We ran r²SCAN on beta-Y2Si2O7 in C2/m and found that its unit cell dimension a is 6.884 Å, its unit-cell parameter b is 8.991 Å, its c is 4.733 Å and its ∠(a, c) of the conventional cell is 101.8 deg. As measured, it has a = 6.875, b = 8.97, c = 4.721 Å (powder diffraction, on the paper's own axes). We ran PBE+D3(BJ) on ordered In0.25Ga0.75Se0.25S0.75 in P3m1 and found that its unit cell dimension a is 3.701 Å and its c is 15.85 Å. We ran GGA-PBEsol on Te-I and found that its unit cell dimension a is 4.297 Å, its c is 5.950 Å, its ρ_calc is 6.682 g/cm^3, its mean NN distance is 2.904 Å and its minimum interatomic distance is 2.904 Å. When it is measured, a = 4.457, c = 5.927 Å (A8, hexagonal, 298 K) and the density is 6.24 g/cm³ (hexagonal-rhombohedral, 293 K). When Pb_Al in T2-MgAl2C2 in P-3m1 (sublattice concentration 1/12) is calculated with GGA-PBEsol, the unit cell dimension a is 3.444 Å, the c is 5.828 Å, the doped-site bond distance d_avg, averaged over the 4 nearest neighbours is 2.391 Å and the change in average atomic volume is 5.098 %. When Br_Te (3-fold site) in a sheet of GeSb2Te4 (25% Br doping) is calculated with GGA-PBEsol, the unit cell dimension a is 4.349 Å, the separation of the outermost nuclei along the surface normal is 9.966 Å, the doped-site bond distance d_avg, averaged over the 3 nearest neighbours is 2.984 Å and the relative variation of the area per atom is 6.889 %. We ran GGA-PBE on LaAlGe in I41md and found that its unit cell dimension a is 4.370 Å, its c is 14.86 Å, its ρ_calc is 5.583 g/cm^3, its mean NN distance is 2.753 Å and its minimum interatomic distance is 2.479 Å. When it is measured, a = 4.339, c = 14.821 Å (tetragonal, ordered alpha-ThSi2 derivative, single crystal, 300 K, powder XRD). We ran GGA-PBEsol on Cu substituting for Pt in Cs2PtC2 in P-3m1 (1 in 6) and found that its unit cell dimension a is 5.604 Å, its c is 5.168 Å, its doped-site bond distance d_avg, averaged over the 2 nearest neighbours is 1.880 Å and its change in average atomic volume is -0.206 %. When Nb_Ti (next to 3 Se and 3 Te) in ordered TiS0.5SeTe0.5 in P3m1 (sublattice concentration 1/8) is calculated with rev-vdW-DF2, the unit cell dimension a is 3.476 Å, the c is 12.89 Å, the doped-site bond distance d_avg, averaged over the 6 nearest neighbours is 2.686 Å and the change in average atomic volume is -0.118 %. We ran DFT-LDA on In6N2As3Sb in P3m1 and found that its unit cell dimension a is 4.025 Å and its c is 20.37 Å. When Cd_Ga (site 3 of 3) in ordered In0.5Ga0.5N in P3m1 (sublattice concentration 1/9) is calculated with GGA-PBE, the unit cell dimension a is 3.421 Å, the c is 16.77 Å, the doped-site bond distance d_avg, averaged over the 4 nearest neighbours is 2.277 Å and the change in average atomic volume is 1.880 %. When vanadium substituting for Mn in Heusler MnCo2Ge (12.5% V doping) is calculated with GGA-PBEsol, the unit cell dimension a is 5.660 Å, the doped-site bond distance d_avg, averaged over the 8 nearest neighbours is 2.419 Å and the change in average atomic volume is 0.455 %. When zinc-blende HgSe in F-43m is calculated with GGA-PBEsol, the unit cell dimension a is 6.138 Å, the ρ_calc is 8.029 g/cm^3, the mean NN distance is 2.658 Å and the average distance from Se to its 4 nearest neighbors is 2.658 Å. Measurements on HgSe (F-43m) find a = 6.085 Å and a density of 8.21 g/cm³ (cubic, 298 K). When Ag_Ge in rutile GeO2 in P42/mnm (12.5% Ag doping) is calculated with GGA-PBE, the unit cell dimension a is 4.561 Å, the c is 2.927 Å, the doped-site bond distance d_avg, averaged over the 6 nearest neighbours is 2.043 Å and the change in average atomic volume is 4.037 %. We ran GGA-PBE on In4NPAs2 in Cm and found that its unit cell dimension a is 13.67 Å, its unit-cell parameter b is 4.127 Å, its c is 7.175 Å, its ρ_calc is 5.458 g/cm^3, its mean NN distance is 2.410 Å and its ∠(a, c) of the conventional cell is 100.5 deg. We ran DFT-LDA on GeSi2N4 in P21/m and found that its unit cell dimension a is 7.701 Å, its unit-cell parameter b is 2.950 Å and its c is 7.732 Å. We ran DFT-LDA on ordered Sn0.25Si0.25Ge0.5 in P1 and found that its unit cell dimension a is 4.081 Å, its unit-cell parameter b is 7.074 Å and its c is 10.77 Å. When In_Zn (site 2 of 3) in MgZn5O6 in R3 (sublattice concentration 1/10) is calculated with GGA-PBE, the unit cell dimension a is 5.761 Å, the c is 16.03 Å, the doped-site bond distance d_avg, averaged over the 4 nearest neighbours is 2.131 Å and the change in average atomic volume is 3.519 %. We ran GGA-PBEsol on ilmenite NiTiO3 and found that its unit cell dimension a is 5.005 Å, its c is 13.55 Å, its ρ_calc is 5.238 g/cm^3, its mean NN distance is 1.903 Å and its minimum interatomic distance is 1.875 Å. Measurements on it find a = 5.044, c = 13.819 Å (ilmenite) and a density of 5.08 g/cm³. When β-Sn3N4 in P63/m is calculated with r²SCAN, the unit cell dimension a is 8.856 Å, the c is 3.439 Å, the ρ_calc is 5.859 g/cm^3, the mean NN distance is 2.032 Å and the minimum interatomic distance is 2.028 Å. When Sn3N4 (γ, spinel, Fd-3m) is measured, the density is 7.42 g/cm³. When a (10-10)-oriented film of InN (with a thickness of about 12 Å) is calculated with GGA-PBEsol, the unit cell dimension a is 3.539 Å, the unit-cell parameter b is 5.716 Å, the mean NN distance is 2.110 Å and the separation of the outermost nuclei along the surface normal is 10.25 Å. We ran GGA-PBEsol on ordered Mg0.2Cd0.8Se0.6Te0.4 in Cm and found that its unit cell dimension a is 14.60 Å, its unit-cell parameter b is 4.418 Å and its c is 10.78 Å. When Ge_Si (next to 3 Si and 1 Sn) in ordered Sn0.25Si0.75 in R3m (sublattice concentration 1/21) is calculated with GGA-PBEsol, the unit cell dimension a is 4.040 Å, the c is 19.88 Å, the doped-site bond distance d_avg, averaged over the 4 nearest neighbours is 2.516 Å and the change in average atomic volume is 0.423 %. When Co_Fe in monoclinic FePO4 in P21/c (sublattice concentration 1/4) is calculated with GGA-PBEsol, the unit cell dimension a is 5.543 Å, the unit-cell parameter b is 7.505 Å, the c is 9.246 Å, the doped-site bond distance d_avg, averaged over the 5 nearest neighbours is 1.935 Å and the change in average atomic volume is 0.013 %. When Ge_Si in X1-La2SiO5 (sublattice concentration 1/4) is calculated with GGA-PBEsol, the unit cell dimension a is 9.335 Å, the unit-cell parameter b is 7.511 Å, the c is 6.990 Å, the doped-site bond distance d_avg, averaged over the 4 nearest neighbours is 1.758 Å and the change in average atomic volume is 0.945 %. We ran GGA-PBE on ZrWS2 in Pmm2 and found that its unit cell dimension a is 3.301 Å, its unit-cell parameter b is 3.383 Å and its c is 5.752 Å. We ran r²SCAN on Li_Mg in B2 MgSc (sublattice concentration 1/16) and found that its unit cell dimension a is 3.594 Å, its doped-site bond distance d_avg, averaged over the 8 nearest neighbours is 3.074 Å and its change in average atomic volume is -0.347 %. We ran GGA-PBE on ordered AlAs0.8Sb0.2 in Cm and found that its unit cell dimension a is 7.141 Å, its unit-cell parameter b is 4.124 Å and its c is 17.01 Å. We ran GGA-PBE on Al substituting for Ge (site 2 of 6) in Ge3Si in P3m1 (1 in 24) and found that its unit cell dimension a is 4.013 Å, its c is 13.21 Å, its doped-site bond distance d_avg, averaged over the 4 nearest neighbours is 2.453 Å and its change in average atomic volume is 0.363 %. We ran GGA-PBE on TaN in P-62m and found that its unit cell dimension a is 5.223 Å, its c is 2.922 Å, its ρ_calc is 14.06 g/cm^3, its mean NN distance is 2.091 Å and its minimum interatomic distance is 2.050 Å. When TaN (P-62m) is measured, a = 5.191, c = 2.906 Å (ε, hexagonal) and the density is 14.1 g/cm³ (hexagonal, directly measured, not X-ray density). We ran GGA-PBEsol on Te_As in beta-Mg3As2 in P-3m1 (sublattice concentration 1/12) and found that its unit cell dimension a is 4.303 Å, its c is 6.745 Å, its doped-site bond distance d_avg, averaged over the 7 nearest neighbours is 2.972 Å and its change in average atomic volume is 2.938 %. When ordered Cd0.75Zn0.25Se in P-43m is calculated with GGA-PBEsol, the unit cell dimension a is 5.975 Å. We ran r²SCAN on B_C (site 2 of 2) in TiMoCN in P3m1 (sublattice concentration 1/8) and found that its unit cell dimension a is 2.932 Å, its c is 11.06 Å, its doped-site bond distance d_avg, averaged over the 6 nearest neighbours is 2.223 Å and its change in average atomic volume is 0.716 %.